Computed values

[r²SCAN] BaPdCuSi(11-20) slab in R3m, 4.2 Å thin film: mean distance to the closest neighbouring atom = 2.557 Å, separation of the film's two opposite outermost atomic planes = 2.392 Å, shortest interatomic distance = 2.290 Å
[HSE06] Ba2IrAuGe(110) slab in P4/nmm, 8.7 Å thin film: WF = 2.6 eV
[GGA-PBEsol] vacancy-ordered double perovskite Cs2TeBr6, iodine-on-bromine substitution, 1 out of 24: energy of substitution = 0.4 eV
[HSE06] Sc4RhGa3 in P4/mmm, (110) surface, 7.0 Å film: density of states within about 0.2 eV of the Fermi energy = 0.606 states/eV per atom
[r²SCAN] ordered Cd0.2Hg0.4Zn0.4Te(100) slab in C2, 20.0 Å thin film: E_surf = 0.4 J/m^2
[HSE06] TaRuSi in P21/m, (010) surface, 5.6 Å film (remark: doubtful: it includes the strain energy of another functional's geometry): E_surf = 3.0 J/m^2
[r²SCAN] PbVO3Cl in Pnma, neutral lead interstitial, relative to the pure elements, supercell of 48 atoms: E_form = 1.9 eV
[HSE06] SrCaIrPtSn4 in Amm2: formation energy = -0.7 eV per atom
[PET-MAD-S 1.6 (machine-learned potential)] Fr2Ag4Cu2Te3S in Cm (remark: doubtful: it relaxed to a cell whose proportions differ from the given one's by over 8%): formation energy = -0.4 eV per atom
[HSE06+D3] AlIn3Se10 in P1: calculated energy band gap = 2.1 eV
[r²SCAN] Ti3Ru in Fm-3m: total magnetic moment per atom = 0.7 μB per atom
[r²SCAN] CdHg2S3 in I-4m2, neutral vacancy on the sulfur sublattice (next to 4 Hg), relative to the pure elements, supercell of 30 atoms: E_form = 1.4 eV
[OFR2] WC-type NbN: density of states within about 0.4 eV of the Fermi energy = 0.142 states/eV per atom
[GGA-PBEsol] YbPb(101) slab in P4/mmm, 5.5 Å thin film: E_surf = 0.7 J/m^2
[GGA-PBEsol] L21 CeCu2In, iron-on-copper substitution, 1 out of 16: a-axis length = 6.628 Å, average bond length at the dopant site (8 nearest neighbors) = 2.859 Å, relative change in volume per atom = -0.249 %
[r²SCAN] MoPtNi2(100) slab in I4/mmm, 9.3 Å thin film: density of states within about 0.2 eV of the Fermi energy = 0.893 states/eV per atom
[r²SCAN] Cd5ZnSe5Te in Pmm2: a-axis length = 4.320 Å, cell parameter along the b axis = 4.340 Å, cell parameter along the c axis = 18.42 Å
[HSE06] KTl in P63/mmc, Pb substituting for Tl (site 1 of 2), 1 in 16 (remark: doubtful): calculated occupied-unoccupied gap = 0.154 eV, net spin magnetisation per cell = 1 μB
[GGA-PBEsol] GdAgSi(10-10) slab in P-62m, 18.1 Å thin film: density of states within about 0.2 eV of the Fermi energy = 0.310 states/eV per atom, spin polarization near the Fermi level = 1.30 %, max. atomic spin moment ms = 6.996 μB
[r²SCAN] HgSn3SbAs(100) slab in P21/m, 8.7 Å thin film: E_surf = 0.3 J/m^2
[r²SCAN] SnNi2Se3 in P-3m1: elastic modulus C33 = 72.66 GPa, elastic modulus C44 = 30.21 GPa, νH = 0.308, vL (polycrystal) = 3.812 km s⁻¹, transverse wave speed cT in a polycrystalline solid = 2.006 km s⁻¹, Debye temperature ΘD from the average sound velocity = 249.9 K
[r2SCAN+rVV10] Sc3Cu2Ga9 in Immm, neutral vacancy on the copper sublattice, 42-atom simulation cell: density of states within about 0.4 eV of the Fermi energy = 0.335 states/eV per atom
[GGA-PBEsol] La2NiAg in P21/m, neutral vacancy on the silver sublattice, 32-atom simulation cell: density of states within about 0.4 eV of the Fermi energy = 0.947 states/eV per atom
[rev-vdW-DF2] HfSiC2 in P-4m2, antimony-on-silicon substitution, 1 out of 8: calculated occupied-unoccupied gap = 0.000 eV
[SOGGA] ZrNiSi in P4/nmm, platinum-on-nickel substitution, 1 out of 8: energy of substitution = -0.4 eV
[HSE03] TiRhAs, (110) film, about 8 Å thick (on the ordered crystal's own axes), with Sb for the outermost As: calculated smallest direct gap = 0.263 eV
[MEAM (force field)] VPd2 in Immm: V/N = 14 A^3/atom [measured: volume = 14.18 Å³/atom (diffraction)]
[r²SCAN] PtCu5 in C2/m: a-axis length = 8.548 Å, cell parameter along the b axis = 2.694 Å, cell parameter along the c axis = 6.978 Å, ρ = 11.59 g/cm³, mean distance to the closest neighbouring atom = 2.517 Å, lattice angle β of the conventional cell = 113.8 degrees
[GGA-PBEsol] Sr2Sn(001) slab in Pnma, 15.0 Å thin film: ionization potential = 2.5 eV
[r2SCAN+D3(BJ)] TeAs2 in P-3m1, neutral vacancy on the tellurium sublattice (3-fold site), 63-atom simulation cell: average nearest-neighbor outward relaxation at the defect site = -0.096 Å, maximum change in position of a host atom = 0.096 Å
[r²SCAN] Sc4In3AlN8 in R3m, neutral Sc vacancy (site 2 of 4), 48-atom cell: average nearest-neighbor outward relaxation at the defect site = 0.157 Å, maximum change in position of a host atom = 0.175 Å
[HISS] Co2Sn3 in P63/mmc: calculated energy band gap = 0.0 eV